DFT results

willemite-II silicon nitride, +3% [001] uniaxial strain; HSE06@PBE; computed band gap: 5.43 eV [lab value: unstrained Si3N4 (γ, spinel, Fd-3m): band gap = 5.05 eV]
H₂CdO₂, two-dimensional crystal, under an in-plane biaxial strain of +1%; GGA-PBEsol; electron affinity: 2.14 eV
ordered GeHf₀.₅Ti₀.₅O₃ in #25; GGA-PBE; volume: 13.5 Å³ per atom
Ga₃Al₂N₂Sb₃ in #160; PBE+D3; volume: 20.7 Å³ per atom
GeBi₂Sb₂Te₇ in #164, biaxial ε∥ = -1%, (0001) plane; rev-vdW-DF2; strain normal to the (0001) plane: 1.104 %
PbGe₃ in #186; GGA-PBE; formation energy: 0.19 eV per atom
magnesium gallate in #160; GFN1-xTB (tight binding); bulk modulus: 111 GPa [lab value: MgGa2O4 (spinel, Fd-3m): bulk modulus = 192 GPa (single crystal, 298 K, calculated from measured stiffnesses)]
BFO in #161, biaxial ε∥ = +1%, (0001) plane; GGA-PBE (remark: not the ground state; doubtful); volume: 12.6 Å³ per atom [lab value: unstrained BiFeO3 (R3c): volume = 12.36 Å³/atom (296 K, diffraction)]
BaAl₂Si₂ in #62; GGA-PBE; lattice constant a: 10.11 Å; lattice constant b: 4.258 Å; lattice constant c: 10.91 Å; density: 3.500 g/cm³; mean distance to the nearest neighbour: 2.684 Å; shortest distance from Si to its first shell of neighbours: 2.521 Å [lab value: a = 10.074, b = 4.226, c = 10.865 Å (10 K, diffraction, on the paper's own axes)]
Pt₇Ag in #225; PET-OMat-S (machine-learned potential); longitudinal speed of sound in a polycrystal: 3.916 km/s; transverse speed of sound in a polycrystal: 1.691 km/s; elastic Debye temperature: 226.9 K
ordered Sc₀.₅In₀.₅N in #156, biaxial ε∥ = +0.75%, (0001) plane; r²SCAN; energy relative to the unstrained cell: 1.019 meV/atom; mean in-plane stress, positive in tension: 1.520 GPa
TiSnS₂Se₂ in #156, -3% biaxial strain in (0001), no Poisson relaxation; PBE+D3(BJ); energy relative to the unstrained cell: 19.49 meV/atom; mean in-plane stress, positive in tension: -4.942 GPa
InPb₂BiO₆ in #225; SevenNet-l3i5 (machine-learned potential) (remark: without LO-TO splitting); highest zone-center phonon frequency: 714 cm⁻¹
Pt₃PdGeSi₃ in #6; rev-vdW-DF2; density of states within about 0.2 eV of the Fermi level: 0.252 states/eV per atom
elemental silver; r2SCAN+rVV10; volume: 17.0 Å³ per atom [lab value: volume = 17.06 Å³/atom (diffraction)]
Zr3TiSe8 in I-42m; MACE-MPA-0 (machine-learned potential); formation energy: -1.02 eV per atom